formula, symmetry, functional, remark, E_form [eV/atom], expt.
CsCl-type PdMg, "Pm-3m, cubic", GGA-PBE, -, -0.72, -
NbNi4, "I4/m, tetragonal", PBE+D2, doubtful: it includes the strain energy of another functional's geometry, -0.19, -
antiperovskite Ca3SnO, -, GGA-PBE, -, -1.62, -
CrZrCN, "R3m, rhombohedral", r2SCAN+rVV10, not the ground state, -0.97, -
Ag2PbGeS4, "Aem2, orthorhombic", PET-MAD-S 1.6 (machine-learned potential), -, -0.30, "Ag2PbGeS4 (phase not stated): formation enthalpy = -303.6 kJ/mol (298 K, saturated solid solution based on the compound, extrapolated from 240-290 C, EMF)"
AgGaOS, "R3m, rhombohedral", GGA-PBEsol, -, -0.64, -
V2CoP, "I-4, tetragonal", GGA-PBE, -, -0.61, -
EuNb2O6, P4/mmm, SevenNet-0 (machine-learned potential), -, -2.78, -
W3Nb, Pm-3m, GGA-PBEsol, -, 0.50, -
Sr2TiSnO6, "P4/mmm, tetragonal", MS2, doubtful: it includes the strain energy of another functional's geometry, -2.90, -
CuZnSe2, "R3m, rhombohedral", DFT-LDA, doubtful: it includes the strain energy of another functional's geometry, -0.34, -
ZrVN2, "P-6m2, hexagonal", PET-OMAD-S (machine-learned potential), -, -1.35, -
Na2TaNbSe6, R3, WC, doubtful: it includes the strain energy of another functional's geometry, -0.71, -
Ca2ScTaO6, "Pmm2, orthorhombic", GGA-PBEsol, doubtful: it includes the strain energy of another functional's geometry, -3.16, -
Cs2Cd3P2Se, "P6/mmm, hexagonal", GGA-PBE, -, 0.01, -
A15 Nb3Sn, Pm-3n, GGA-PBE, -, -0.17, "NbSn0.3333 (alloy, Pm-3n): formation enthalpy = -21.59 kJ/mol, or -0.1678 eV/atom (298 K, Knudsen effusion mass spectrometry at high temperature)"